Compound  Space group  System  Method  Remark  Result  observed
MgZnO2  Cm  -  PBEsol  -  lowest optical phonon at the zone centre (negative if imaginary) 105.5 cm⁻¹; mean electronic relative permittivity 3.744; long-wavelength refractive index (mean over directions) 1.935  -
WRe2  Fmmm  -  PBEsol  -  density 20.50 g/cm³; mean distance to the nearest neighbour 2.685 Å; lattice constant a 3.109 Å; lattice constant b 4.404 Å; lattice constant c 13.16 Å; mean distance from the Re site to its 8 nearest neighbours 2.691 Å  -
Al5Co2MnPtAu  Pm  -  PBEsol  -  net moment 0.13 μB per atom  -
Hf2ZrS3Se3  -  nanosheet, +0.5% uniaxial strain along the shortest lattice vector  HSE06@PBE  -  ionization potential 6.24 eV  -
NbI4  P4/mcc  -  PBE  -  energy of formation -0.54 eV per atom  NbI4 (Cmc21): formation enthalpy = -260 kJ/mol
InAlO3  Cm  +1.6% biaxial strain in the (010) plane, other dimensions held  PBEsol  -  calculated band gap 1.82 eV  -
D019 Ti3In  -  -  revPBE  doubtful: it includes the strain energy of another functional's geometry  energy of formation -0.11 eV per atom  -
NbVO5  Cm  biaxial ε∥ = +1.6%, (001) plane  rSCAN  -  calculated smallest direct gap 2.008 eV  -
Nb5S8  -  sheet  RPBE  -  calculated band gap 0.00 eV  -
ScInN2  P4/mmm  -  LDA  doubtful  mean electron mass 0.30 electron masses  -
TaSnSe4  P-3m1  -  r2SCAN+rVV10  -  energy of formation -0.63 eV per atom  -
ordered Hf0.25Zr0.75C  Pm-3m  -  PET-OMat-S (machine-learned potential)  -  bulk modulus 224 GPa  -
HfNbAl6  C2/m  -  PBEsol  -  energy of formation -0.41 eV per atom  -
B6N5P  Cm  -  rev-vdW-DF2  -  lattice constant a 13.14 Å; lattice constant b 2.575 Å; lattice constant c 8.395 Å; density 2.118 g/cm³; mean distance to the nearest neighbour 1.483 Å; β of the conventional cell 113.7 °  -
ordered Hf0.4Zr0.6C  R-3m  biaxial ε∥ = -1%, (10-10) plane  PET-OMat-S (machine-learned potential)  -  volume 12.7 Å³ per atom  -
Hg3SSeTe  P3m1  -  Stillinger-Weber (force field)  -  volume 28.7 Å³ per atom  -
Ge7Si3  R3m  +4.5% uniaxial strain along [0001]  Tersoff (force field)  -  energy relative to the unstrained cell 20.95 meV/atom; uniaxial stress, positive in tension 6.696 GPa  -
ScSbTe3  -  nanosheet  PBE  -  ionization potential 5.29 eV  -
ZrSnSe4  P-3m1  -  PBE+D3(BJ)  -  volume 25.0 Å³ per atom  -
YTe2I2  -  sheet  LDA  -  electron affinity 4.74 eV  -
LaPt5  P6/mmm  -1.6% axial strain in the [1-100] direction  r²SCAN  -  volume 18.6 Å³ per atom  unstrained LaPt5 (P6/mmm): volume = 18.42 Å³/atom (diffraction)
Li2ZrMoO6  R3  -  PBEsol  -  energy of formation -2.49 eV per atom  -
BaMg4La  F-43m  -  PET-MAD-S 1.6 (machine-learned potential)  -  bulk modulus 31 GPa  -
stannite Cu2CdGeSe4  -  (001)-plane biaxial strain: -3.6%, cell clamped out of plane  r²SCAN  -  energy relative to the unstrained cell 30.18 meV/atom; mean in-plane stress, positive in tension -6.155 GPa  -